formula; space group; system; measured; theory; remark; result
GaY4N5; R3m; -; -; PET-OMat-S (machine-learned potential); -; V/N 17.1 Å³/atom
B2 TaRu; -; -; -; PBE+rVV10L; -; "DOS near EF (about ±0.2 eV) 1.540 states/eV per atom; average Fermi velocity 3.373 10⁵ m/s"
Ba2BiNbO6; P4/mmm; at 1.5 GPa; -; WC; -; DOS near EF (about ±0.2 eV) 0.120 states/eV per atom
Ti; P6/mmm; -; Ti (P63/mmc): volume = 17.64 Å³/atom (diffraction); rev-vdW-DF2; -; V/N 16.8 Å³/atom
In2GeSnO7; Cm; -; -; SevenNet-0 (machine-learned potential); -; frequency of the lowest Γ-point optical mode (negative values denote imaginary frequencies) 71.88 cm⁻¹
CdGeSb2Te5; P3m1; biaxial ε∥ = +2%, (0001) plane; -; rev-vdW-DF2; -; V/N 30.8 Å³/atom
Pt; Fm-3m; -; -; AM05; -; "DOS near EF (about ±0.2 eV) 1.767 states/eV per atom; average Fermi velocity 4.359 10⁵ m/s"
t-HfO2; -; -; HfO2 (PbCl2 type, Pnma): bulk modulus = 340 GPa; r2SCAN meta-GGA; -; bulk elastic modulus 203 GPa
GeBi2Te4; -; sheet; -; DFT (PBEsol); -; "cell length a 4.263 angstrom; mean nearest-neighbor separation 3.001 angstrom; out-of-plane distance between the outermost atoms 11.13 angstrom"
ordered InP0.5As0.5; Pmn21; -; -; DFT (PBE); -; V/N 27.8 Å³/atom
BaSrZrHfO6; F-43m; -; -; DFT (PBE); -; me* 0.49 m₀
Sn3Si4Ge7; R3m; -; -; PET-MAD-S 1.6 (machine-learned potential); without LO-TO splitting; highest phonon wavenumber at q = 0 (without LO–TO splitting) 400 cm⁻¹